MnRh2Sb (I4/mmm) by SevenNet-0 (machine-learned potential) (remark: doubtful: it relaxed to a cell whose proportions differ from the given one's by over 8%) -> Voigt–Reuss–Hill shear modulus 15.03 GPa, Young's modulus (Voigt–Reuss–Hill average) 43.78 GPa, elastic stiffness coefficient c11 176.9 GPa, elastic stiffness coefficient c12 154.0 GPa, elastic stiffness coefficient c13 178.7 GPa, elastic stiffness coefficient c33 211.0 GPa
Al2Ni4TiSc (No. 187) by SevenNet-l3i5 (machine-learned potential) -> Voigt–Reuss–Hill shear modulus 46.88 GPa, Young's modulus (Voigt–Reuss–Hill average) 127.5 GPa, elastic stiffness coefficient c11 221.8 GPa, elastic stiffness coefficient c12 125.5 GPa, elastic stiffness coefficient c13 109.8 GPa, elastic stiffness coefficient c33 230.3 GPa
Ag8In3 (C2/m) by MACE-MPA-0 (machine-learned potential) -> Voigt–Reuss–Hill shear modulus 19.42 GPa, Young's modulus (Voigt–Reuss–Hill average) 53.45 GPa, Voigt-Reuss-Hill Poisson ratio ν_VRH 0.377, polycrystalline longitudinal sound velocity 3.205 km/s, shear sound speed (polycrystalline) 1.427 km/s, Debye temperature (elastic) 179.3 K
As2S2Se (No. 166) by rev-vdW-DF2 -> Voigt–Reuss–Hill shear modulus 27.91 GPa, Young's modulus (Voigt–Reuss–Hill average) 68.48 GPa, elastic stiffness coefficient c11 117.0 GPa, elastic stiffness coefficient c12 33.37 GPa, elastic stiffness coefficient c13 21.10 GPa
SnBr2 (P-3m1) by BEEF-vdW -> Voigt–Reuss–Hill shear modulus 5.83 GPa, Young's modulus (Voigt–Reuss–Hill average) 15.11 GPa, elastic stiffness coefficient c11 28.26 GPa, elastic stiffness coefficient c12 9.18 GPa, elastic stiffness coefficient c13 7.33 GPa
RuPdF6 (No. 143) by SevenNet-0 (machine-learned potential) -> Voigt–Reuss–Hill shear modulus 15.34 GPa, Young's modulus (Voigt–Reuss–Hill average) 36.19 GPa, highest Γ-point phonon frequency of the simulation cell 532.0 cm^-1, E − E(R-3 ordering) 32.69 meV per atom, Voigt-Reuss-Hill Poisson ratio ν_VRH 0.179, polycrystalline longitudinal sound velocity 2.898 km/s
HgSe (No. 160) by Stillinger-Weber (force field) -> Voigt–Reuss–Hill shear modulus 18.83 GPa, Young's modulus (Voigt–Reuss–Hill average) 50.36 GPa, elastic stiffness coefficient c11 78.24 GPa, elastic stiffness coefficient c12 40.15 GPa, elastic stiffness coefficient c13 36.43 GPa, elastic stiffness coefficient c33 81.96 GPa; vs lab value: HgSe (F-43m): shear modulus = 14.8 GPa (isotropic average of measured elastic constants)
Li2HPSe4 (No. 1) by PET-OMat-S (machine-learned potential) -> Voigt–Reuss–Hill shear modulus 8.26 GPa, Young's modulus (Voigt–Reuss–Hill average) 21.27 GPa, Voigt-Reuss-Hill Poisson ratio ν_VRH 0.288, polycrystalline longitudinal sound velocity 2.879 km/s, shear sound speed (polycrystalline) 1.572 km/s, Debye temperature (elastic) 185.0 K
IrB2 (Pmmn) by PET-OMat-S (machine-learned potential) -> Voigt–Reuss–Hill shear modulus 66.53 GPa, Young's modulus (Voigt–Reuss–Hill average) 184.2 GPa, Voigt-Reuss-Hill Poisson ratio ν_VRH 0.384, polycrystalline longitudinal sound velocity 5.340 km/s, shear sound speed (polycrystalline) 2.316 km/s, Debye temperature (elastic) 367.2 K
Cd3Hg2SSe4 (No. 160) by PET-MAD-S 1.6 (machine-learned potential) -> Voigt–Reuss–Hill shear modulus 14.61 GPa, Young's modulus (Voigt–Reuss–Hill average) 39.85 GPa, elastic stiffness coefficient c11 73.30 GPa, elastic stiffness coefficient c12 39.33 GPa, elastic stiffness coefficient c13 33.77 GPa, elastic stiffness coefficient c33 78.55 GPa
SnSe (No. 166) by r2SCAN+rVV10 -> Voigt–Reuss–Hill shear modulus 17.14 GPa, Young's modulus (Voigt–Reuss–Hill average) 42.68 GPa, elastic stiffness coefficient c11 84.92 GPa, elastic stiffness coefficient c12 28.20 GPa, elastic stiffness coefficient c13 14.01 GPa; vs lab value: SnSe (Pnma): shear modulus = 9.7 GPa (ultrasonic pulse echo), Young's modulus = 26.4 GPa (ultrasonic pulse echo)
Mn4FePtNi4 (P4/m) by PET-OMat-S (machine-learned potential) -> Voigt–Reuss–Hill shear modulus 36.36 GPa, Young's modulus (Voigt–Reuss–Hill average) 101.5 GPa, elastic stiffness coefficient c11 241.8 GPa, elastic stiffness coefficient c12 112.2 GPa, elastic stiffness coefficient c13 151.4 GPa, elastic stiffness coefficient c33 164.1 GPa
Pt3Fe8Mn (No. 10) by DFT (PBEsol) (remark: not the ground state; doubtful: the cells may differ in a second way, such as a distortion that only some of them made, so their differences needn't come from the stated change) -> Voigt–Reuss–Hill shear modulus 49.79 GPa, Young's modulus (Voigt–Reuss–Hill average) 135.1 GPa
Ni3Ag3Co2 (No. 38) by EAM (force field) -> Voigt–Reuss–Hill shear modulus 43.27 GPa, Young's modulus (Voigt–Reuss–Hill average) 117.1 GPa, Voigt-Reuss-Hill Poisson ratio ν_VRH 0.353, polycrystalline longitudinal sound velocity 4.502 km/s, shear sound speed (polycrystalline) 2.145 km/s, Debye temperature (elastic) 300.7 K
YRuZn4 (F-43m) by PET-OMAD-S (machine-learned potential) -> Voigt–Reuss–Hill shear modulus 52.97 GPa, Young's modulus (Voigt–Reuss–Hill average) 138.5 GPa, elastic stiffness coefficient c11 193.8 GPa, elastic stiffness coefficient c12 83.27 GPa, elastic stiffness coefficient c44 51.50 GPa, Voigt-Reuss-Hill Poisson ratio ν_VRH 0.308
IrCr (No. 123), at the lattice parameters of VIr by MACE-MPA-0 (machine-learned potential) -> Voigt–Reuss–Hill shear modulus 157.1 GPa, Young's modulus (Voigt–Reuss–Hill average) 367.8 GPa, elastic stiffness coefficient c11 393.9 GPa, elastic stiffness coefficient c12 28.50 GPa, elastic stiffness coefficient c13 114.6 GPa, elastic stiffness coefficient c33 380.4 GPa